cubic Cu2LiSi (space group No. 225) by r2SCAN => length of lattice vector a 5.700 Å, density 5.813 g/cc, average nearest-neighbor distance ⟨dNN⟩ 2.468 Å [lab value: a = 5.776 Å (diffraction)]
rhombohedral ordered LiMg0.5Zn0.5H3 (space group No. 146) by r2SCAN => computed band gap Eg 2.8 eV
monoclinic ordered Ga0.25Al0.75N (space group No. 12), -1.5% (001) biaxial strain by HSE06 => computed band gap Eg 4.6 eV [lab value: Ga0.25Al0.75N (alloy, P63mc): band gap 5.2 eV (film, doped, 295 K, photoluminescence)]
trigonal Au2ZrLaGe2 (space group No. 164) by SevenNet-0 (machine-learned potential) (remark: without LO-TO splitting) => highest Γ-point phonon frequency 179 1/cm
orthorhombic ZnRb2O2 (space group No. 72) by GW (G₀W₀@r²SCAN) => computed minimum vertical band gap 3.931 eV
trigonal ordered CsYS1.5Te0.5 (space group No. 156) by r2SCAN => me* 0.51 m0
SrPt2Al (space group R-3m) by PET-MAD-S 1.6 (machine-learned potential) => lowest q = 0 optical phonon frequency ν_opt (minus sign if imaginary) 84.48 1/cm
α-cristobalite GeO2 (space group P41212), +0.75% uniaxial strain along [100] by r2SCAN => c-axis lattice parameter 7.102 Å, density 3.912 g/cc, average nearest-neighbor distance ⟨dNN⟩ 1.744 Å, smallest first-neighbour distance of oxygen 1.744 Å, maximum distance from O to its first-shell neighbors 1.746 Å, mean transverse strain ε_trans -0.081 % [lab value: unstrained GeO2 (amorphous): density 3600 kg/m³; unstrained GeO2 (α-cristobalite type, P41212): a = 4.99, c = 7.06 Å]
SrMgTl2Cl6 (space group R-3) by MACE-MPA-0 (machine-learned potential) => c44 10.17 GPa, Voigt-Reuss-Hill Poisson ratio ν_VRH 0.325, speed of sound (longitudinal, polycrystalline) 2.903 km/s, transverse sound velocity vt of the polycrystalline aggregate 1.479 km/s, Debye temperature ΘD from the average sound velocity 158.7 K
tetragonal WCaO4 by r2SCAN => density 6.089 g/cc, average nearest-neighbor distance ⟨dNN⟩ 1.906 Å, length of lattice vector a 5.258 Å, c-axis lattice parameter 11.36 Å, average bond length from Ca to its 8 closest atoms 2.457 Å [lab value: density 6.062 g/cm³ (293 K), a = 5.243, c = 11.376 Å (scheelite, single crystal, single-crystal X-ray diffraction)]
orthorhombic TiCu3S2Te2 (space group No. 35) by PET-OMAD-S (machine-learned potential) (remark: without LO-TO splitting) => highest Γ-point phonon frequency 408 1/cm
L12 Ru3Nb, +2% strain applied along the [001] axis by SCAN => cell volume per atom 14 Å³ per atom